Calculated properties

- MnCo (R-3m), -2% uniaxial strain along [11-20]: MEAM (force field) volume 11.4 Å³ per atom
- BiSbSe$_3$ (#8): LDA volume 26.2 Å³ per atom
- cubic CeO$_2$, biaxial ε$_∥$ = +0.5%, (111) plane: CHGNet 0.3.0+D3(BJ) (machine-learned potential) volume 13.4 Å³ per atom [experimental value: unstrained CeO2 (Fm-3m): volume = 13.18 Å³/atom (298 K, diffraction)]
- NiCoFe$_2$ (#166): EAM (force field) volume 11.3 Å³ per atom